{"compound": "Sn₂Si₄C₅Ge", "space_group": "P3m1", "method": "rev-vdW-DF2", "volume per atom [Å³/atom]": 14}
{"compound": "PtPdTeSe3", "space_group": "Pc", "system": "+1% biaxial strain in the (001) plane", "method": "optB88-vdW", "remark": "doubtful: it relaxed to a cell whose proportions differ from the given one's by over 8%", "volume per atom [Å³/atom]": 25}
{"compound": "CsCdAs3O6", "space_group": "R3", "method": "MACE-MPA-0 (machine-learned potential)", "volume per atom [Å³/atom]": 22}
{"compound": "ordered Sn₀.₅Ge₀.₅Si₂N₄", "space_group": "Pm", "system": "(001)-plane biaxial strain: -1%", "method": "PET-OMat-S (machine-learned potential)", "volume per atom [Å³/atom]": 12}
{"compound": "LaV2BiO6", "space_group": "R32", "method": "CHGNet 0.3.0 (machine-learned potential)", "volume per atom [Å³/atom]": 13}
{"compound": "Sc4In3YN8", "space_group": "Pm", "method": "r2SCAN", "volume per atom [Å³/atom]": 12}
{"compound": "CuNi₂O₃", "space_group": "C2/m", "system": "uniaxial strain ε = -1.6% along [001]", "method": "PBEsol", "volume per atom [Å³/atom]": 9}
{"compound": "ordered In₀.₅Al₀.₅As", "space_group": "R3m", "system": "pressurized to 8 GPa", "method": "PET-OMat-S (machine-learned potential)", "volume per atom [Å³/atom]": 24}
{"compound": "ordered Sn₀.₅Ge₀.₅Te", "space_group": "P2/m", "system": "ordered P2/m structure", "method": "PBEsol", "volume per atom [Å³/atom]": 28}
{"compound": "FeNiB₂", "space_group": "Pmn2₁", "system": "(001)-plane biaxial strain: +1.2%", "method": "PET-MAD-S 1.6 (machine-learned potential)", "volume per atom [Å³/atom]": 8}
{"compound": "alpha-PbO2-type tin dioxide", "expt.": "SnO2 (P42/mnm): volume 11.92 Å³/atom (diffraction)", "method": "r2SCAN+D3(BJ)", "volume per atom [Å³/atom]": 12}
{"compound": "magnesium germanium nitride (MgGeN₂)", "space_group": "P3m1", "method": "rev-vdW-DF2", "volume per atom [Å³/atom]": 12}
{"compound": "Si₃Fe", "space_group": "Fm3̄m", "method": "r2SCAN", "volume per atom [Å³/atom]": 12}
{"compound": "PtPd₂NiSi₄", "space_group": "P4mm", "system": "(001)-plane biaxial strain: -3.6%", "method": "PBEsol", "volume per atom [Å³/atom]": 13}
{"compound": "Li₂OsFeN₆", "space_group": "R3̄", "system": "pressurized to 16 GPa", "method": "PBE", "volume per atom [Å³/atom]": 9}
{"compound": "YHfZr3AlN2", "space_group": "P3m1", "system": "at 5 GPa", "method": "MACE-MPA-0 (machine-learned potential)", "volume per atom [Å³/atom]": 17}